Simulation summary

HSE06 hybrid DFT run on TlInGa2P4 (I-4) finished: cell volume per atom = 23.2 A^3/atom
r2SCAN+rVV10 run on Cs4SeCl2 (Cmmm) finished: B0 = 7 GPa
HSE06 hybrid DFT run on HgTe6 (C2) finished: calculated minimum direct energy gap = 1.26 eV
r2SCAN+rVV10 run on PbPoO3 (Cc) (remark: with spin-orbit coupling) finished: formation energy ΔEcp relative to the most competing phases = 32 meV/atom
G0W0 with the Bethe-Salpeter equation (from r2SCAN) run on Lu2O3 (R-3c) finished: calculated optical energy gap from BSE on top of G0W0 = 6.02 eV, lowest direct excitonic transition energy from G₀W₀ and the Bethe–Salpeter equation = 6.02 eV, calculated exciton binding energy included in the optical gap = 0.38 eV [expt.: Lu2O3 (Ia-3): band gap = 5.5 eV (optical edge)]
r2SCAN, at 300 K with vibrations run on ZnAl2S4 (I-4) finished: r2SCAN volume at room temperature including vibrational effects = 21.05 A^3/atom [expt.: ZnAl2S4 (Fd-3m): volume = 17.88 Å³/atom (diffraction)]
r2SCAN meta-GGA run on NaTiWCo2As3 (P3m1) finished: G-modulus = 45 GPa, Young's modulus = 114 GPa
r2SCAN meta-GGA run on SrLa2Nb2WO12 (C2/c) finished: theoretical density = 5.98 g/cm3, formation energy ΔEcp relative to the most competing phases = 22 meV/atom, atomisation energy per atom = 6.81 eV per atom